Cs2InH4F (space group P4/mmm) by vdW-DF → mean atomic volume 24 Å3/atom
tetragonal RbMg4Sb3 (space group P4/mmm, #123), uniaxial strain ∥ [001]: +0.5% by GGA-PBEsol → mean atomic volume 31 Å3/atom
HfTi2Fe3Co3Ga3 (space group Imm2) by r²SCAN → mean atomic volume 12 Å3/atom
cubic HoGa2 (holmium digallide) (space group Fd-3m, #227) by r²SCAN → mean atomic volume 20 Å3/atom; vs expt.: HoGa2 (P6/mmm): volume 20.51 Å³/atom (diffraction)